HISS predicts that the (010) surface of AgGaTe2 (P21/c) (4.1 Å film) has a conduction band minimum below the vacuum level of 3.25 eV.
PBEsol predicts that the neutral germanium vacancy (5-fold site) in Ca₂Cu₄Ge₃Zn (P4̄m2) (30-atom simulation cell, with respect to the elemental phases) has a ΔEf of 1.98 eV.
BEEF-vdW predicts that In₅Rh₂(100) surface (C2/m) (13.2 Å thick layer) (remark: doubtful: it includes the strain energy of another functional's geometry) has a specific surface energy of 0.80 J/m².
PET-OMat-S (machine-learned potential) predicts that Ni₃Sc₂Zn (P6₃/mmc) has a formation energy of -0.50 eV per atom.
r2SCAN+D3(BJ) gives a sheet of GeSSe (Pmm2) (2 layers) a cleaving energy of 0.29 J/m².
PBEsol gives the neutral tin vacancy in Ni₂SnY₅ (Fmmm) (calculated in a cell of 32 atoms) a DOS within ~0.4 eV of EF of 1.046 states/eV per atom.
MS-B86bl predicts that Cr2Se2ClI (Pmm2) has a harmonic mean of the directional hole effective masses of 0.516 m_e and a maximum local spin moment of 3.087 μB.
r²SCAN predicts that a zinc-on-chromium substitution in CrH₆Na₃ (R3̄) (substitution level 1/7) has a substitution energy E_sub of 2.89 eV.
HISS gives the neutral iodine vacancy in HfI₆Ti (P3̄1m) (calculated in a cell of 24 atoms) (remark: doubtful: the cells may differ in a second way, such as a distortion that only some of them made, so their differences needn't come from the stated change) a net μ_spin per cell of 5 μB and a maximum local spin moment of 1.635 μB.
Experiment gives BaHgSe2 (Pmc21) a band gap of 1.56 eV (optical diffuse reflectance spectroscopy). evGW0@PBEsol gives BaHgSe₂ (Pmc2₁) a computed largest spacing between adjacent energy levels near the Fermi level of 1.669 eV and a computed ε(lowest unoccupied) − ε(highest occupied) of 1.669 eV.
TASK gives a zinc-on-molybdenum substitution in Mo₂O₈Zr (P3̄m1) (x_Zn = 25%) a computed largest spacing between adjacent energy levels near the Fermi level of 1.504 eV and a computed ε(lowest unoccupied) − ε(highest occupied) of 0.000 eV.
HSE06 gives GaIn₄SeTe₄(100) surface (Imm2) (4.3 Å thick layer) a DOS within ~0.2 eV of EF of 0.330 states/eV per atom.